Computed values

hcp palladium (P6₃/mmc), relaxed from hcp by PW91 => bulk modulus 174 GPa [lab value: Pd (Fm-3m): bulk modulus = 195 GPa (corrected for zero-point effects)]
BaCaZr2O6 (Fm-3m) by rigid-ion Morse (force field) => bulk modulus 183 GPa
GeTiCSn (P3m1) by PET-OMat-S (machine-learned potential) => bulk modulus 82 GPa
cubic mercury(II) fluoride by revPBE+D3 => bulk modulus 119 GPa [lab value: bulk modulus = 94.4 GPa (powder, high-pressure X-ray diffraction)]
rock-salt zirconium monocarbide (Fm3̄m) by PBEsol => bulk modulus 237 GPa [lab value: bulk modulus = 206 GPa (298 K)]
Al3Ga3P2As4 (Cm) by GFN1-xTB (tight binding) => bulk modulus 64 GPa
Al2AsBi (P3m1) by PET-MAD-S 1.6 (machine-learned potential) => bulk modulus 54 GPa
YGaO3 (P3m1) by RPBE (remark: doubtful: it relaxed to a cell whose proportions differ from the given one's by over 8%) => bulk modulus 36 GPa
Ga₆N₅P (P3m1) by PET-OMat-S (machine-learned potential) => bulk modulus 135 GPa
Pb₃HfTi₂O₉ (P4mm) by SevenNet-0 (machine-learned potential) (remark: doubtful: it relaxed to a cell whose proportions differ from the given one's by over 8%) => bulk modulus 62 GPa
Hf₂IrAgSn₂ (R3m) by LDA => bulk modulus 142 GPa
BaCdBiF (P4/nmm) by r2SCAN (remark: doubtful: the cell is unstable against strain in DFT) => bulk modulus 40 GPa
HfWCSi (R3m) by PET-OMAD-S (machine-learned potential) => bulk modulus 185 GPa
PbNbAsO₆ (P312) by PBE => bulk modulus 99 GPa
Li2BiNbO6 (R3) by PET-OMAD-S (machine-learned potential) => bulk modulus 106 GPa
MoCo₂ (Fd3̄m) by PET-OMat-S (machine-learned potential) => bulk modulus 199 GPa